DFT results

Q: What does LDA give for Sb<sub>4</sub>SeTe<sub>5</sub> (space group R-3m, No. 166) ((001) plane strained biaxially by -0.75%)?
A: The atomic volume is 30.2 Å³/atom.

Q: What does PBEsol give for CoPt2RuSi4 (space group Pm) (at 4.5 GPa)?
A: The atomic volume is 13.3 Å³/atom.

Q: What does PET-MAD-S 1.6 (machine-learned potential) give for Zr<sub>2</sub>Rh (space group I4/mcm, No. 140)?
A: The atomic volume is 19.9 Å³/atom.

Task: estimate the LDA result for L12 MnPt3 (space group Pm-3m) (at 6 GPa).
Answer: atomic volume 13.8 Å³/atom
When MnPt3 (Pm-3m) at ambient pressure is measured, the volume is 14.83 Å³/atom (diffraction).

Task: estimate the PET-OMAD-S (machine-learned potential) result for Cs<sub>2</sub>InAlCl<sub>6</sub> (space group Fm-3m, No. 225).
Answer: atomic volume 29.7 Å³/atom

Task: estimate the SevenNet-0 (machine-learned potential) result for Ta<sub>6</sub>GeSi (space group Pm-3, No. 200) ((110) plane strained biaxially by +1%).
Answer: atomic volume 17.2 Å³/atom

Q: What does LDA give for MnGe4Se2Te3 (space group I4mm)?
A: The atomic volume is 23.2 Å³/atom.

Q: What does PBE give for Al<sub>2</sub>AsP (space group P-4m2, No. 115) (-1.5% [001] uniaxial strain)?
A: The atomic volume is 22.3 Å³/atom.